First-principles data

According to revPBE+D3(BJ), ZnSnPAs (space group Pmm2) (+1% uniaxial strain along [010]) has a volume of 23.4 Å³/atom. At the WC level, a sheet of TiNBr shows a theoretical smallest direct gap of 0.560 eV. Experimentally, Si0.5Ge0.5 (alloy, amorphous) has an optical gap of 1.43 eV (film, hydrogenated a-Si,Ge:H, about 50 at.% Ge, magnetron sputtered, Tauc plot). According to mBJ, SiGe (space group P3m1, trigonal) (-0.75% biaxial strain parallel to (0001)) has a theoretical band gap of 1.12 eV. According to DFT (PBEsol), TaWCN (space group Cm, monoclinic) has a shortest distance from W to its first shell of neighbours of 2.175 Å and a longest distance from W to its first shell of neighbours of 2.249 Å. Experiment gives AlN (P63mc) a band gap of 6.23 eV (wurtzite). According to DFT (PBEsol), wurtzite AlN (space group P63mc) has a theoretical band gap of 4.17 eV. According to DFT (r2SCAN), Zn2SeTe (space group P3m1, trigonal) (-1.2% [0001] uniaxial strain) has a hole mass (harmonic mean over directions) of 0.318 m_e, an energy relative to the unstrained cell of 1.208 meV/atom and a uniaxial stress, positive in tension of -1.168 GPa. According to PET-OMat-S (machine-learned potential), VFeSb (space group F-43m, cubic) (remark: without LO-TO splitting) has a top optical phonon of 276 cm-1. According to DFT (PBE), SnGe7 (space group P-43m, cubic) has a volume of 25.4 Å³/atom. According to DFT (PBEsol), vacancy-ordered double perovskite Cs2ZrI6 (+0.8% biaxial strain parallel to (001)) has a volume of 42.8 Å³/atom. According to DFT (r2SCAN), AgCrSeTe (space group R3m, rhombohedral) (-3% biaxial strain parallel to (0001)) has a net moment of 0.75 μB/atom. In experiments on CoNi3 (alloy, Fm-3m), the saturation moment per atom is 0.9625 μB (magnetic induction). At the DFT (r2SCAN) level, L12 CoNi3 (space group Pm-3m, cubic) shows a net moment of 1.04 μB/atom. According to GFN1-xTB (tight binding), ZrTi6N7 (space group C2/m, monoclinic) has a bulk modulus of 230 GPa. At the DFT (PBEsol) level, HfNbCN (space group R3m) shows a density of states within about 0.2 eV of the Fermi level of 0.326 states/eV per atom, a mean Fermi velocity of 6.881 10⁵ m/s, a Drude plasma energy (mean over directions) of 6.474 eV, a Drude plasma energy (in the basal plane) of 7.055 eV, a Drude plasma energy (along c) of 5.118 eV and a resistivity times mean free path, ρλ (mean over directions) of 9.075 10⁻¹⁶ Ω m². In the lab, unstrained TiZn2 (MgZn2 type (C14), P63/mmc) shows a = 5.064, c = 8.21 Å (X-ray diffraction). At the DFT (PBEsol) level, MgZn2-type TiZn2 (+3% biaxial strain parallel to (0001)) shows a lattice constant a of 5.131 Å, a lattice constant c of 7.854 Å, a density of 6.625 g/cm³, a mean distance to the nearest neighbour of 2.596 Å, a longest distance from Ti to its first shell of neighbours of 3.154 Å and a strain normal to the (0001) plane of -2.083 %. According to DFT (PBEsol), CaCdS2O8 (space group Amm2, orthorhombic) (+2.4% [100] uniaxial strain) has a longest distance from O to its first shell of neighbours of 1.496 Å and a mean transverse strain of -0.460 %. At the PET-OMat-S (machine-learned potential) level, V2NbMoO8 (space group Cmmm, orthorhombic) (remark: doubtful: it relaxed to a cell whose proportions differ from the given one's by over 8%) shows a shear modulus (Hill average) of 80.41 GPa, a Young's modulus (Hill average) of 211.9 GPa, a Poisson's ratio (Hill average) of 0.318, a longitudinal speed of sound in a polycrystal of 7.676 km/s, a transverse speed of sound in a polycrystal of 3.969 km/s and an elastic Debye temperature of 588.6 K. At the rVV10 level, AgScP2O7 (space group I-4m2, tetragonal) (at p = 2.5 GPa) (remark: doubtful: the gap is so narrow that the bands may be crossed or inverted) shows a theoretical smallest direct gap of 0.262 eV. In experiments on unstrained BaTiO3 (Pm-3m), the volume is 12.89 Å³/atom (diffraction). At the CHGNet 0.3.0 (machine-learned potential) level, cubic BaTiO3 (+2.4% biaxial strain parallel to (001)) shows a volume of 13.5 Å³/atom. According to SevenNet-0 (machine-learned potential), Ni2MnGa (space group Fm-3m) (+1.5% uniaxial strain along [111], other dimensions held) has an energy relative to the unstrained cell of 1.878 meV/atom and a uniaxial stress, positive in tension of 3.188 GPa. At the BLYP level, Si7C3 (space group R3m, rhombohedral) (-0.75% biaxial strain parallel to (0001)) (remark: doubtful) shows an energy relative to the unstrained cell of 0.899 meV/atom. According to DFT (PBEsol), K2Pd3Se4 (space group Fddd, orthorhombic) has an energy of formation of -0.69 eV/atom. At the DFT (PBE) level, Mn2Co3Ni3 (space group P-4m2, tetragonal) (+1% [001] uniaxial strain) shows a volume of 11.1 Å³/atom. At the PBE+D3(BJ) level, BiAsSe2 (space group P3m1, trigonal) shows an energy of formation of -0.19 eV/atom. According to DFT (PBEsol), BaAl2ZrO6 (space group I-42m) has an energy of formation of -3.00 eV/atom. According to SCAN, Hg3SnS2Te2 (space group P4/mmm) (remark: doubtful: it includes the strain energy of another functional's geometry) has an energy of formation of -0.08 eV/atom. According to DFT-LDA, a nanosheet of Ga3Te2Se (biaxial strain ε∥ = +4.5%) has an energy relative to the unstrained cell of 28.26 meV/atom and a mean in-plane stress, positive in tension of 2.451 N/m. According to GFN1-xTB (tight binding), In2GaAlP4 (space group R3m, rhombohedral) (+2.4% [11-20] uniaxial strain) has an energy relative to the unstrained cell of 3.350 meV/atom and a uniaxial stress, positive in tension of 1.900 GPa. According to DFT (PBEsol), KNaH2O2 (space group Pm, monoclinic) has a mean distance from the K site to its 15 nearest neighbours of 2.919 Å. At the RPBE level, MnFePt2 (space group I-4m2, tetragonal) (-1% [001] uniaxial strain) shows a net moment of 0.13 μB/atom. According to PET-OMAD-S (machine-learned potential), K2TaVO6 (space group Amm2, orthorhombic) (-2.25% biaxial strain parallel to (001)) has a volume of 11.9 Å³/atom. At the SevenNet-0 (machine-learned potential) level, Mn3Pt3Ni2 (space group P4mm) (remark: not the ground state; without LO-TO splitting) shows a top optical phonon of 332 cm-1. According to DFT (r2SCAN), a sheet of HfSe2 (on the lattice of HfS2) has an electron affinity of 5.04 eV.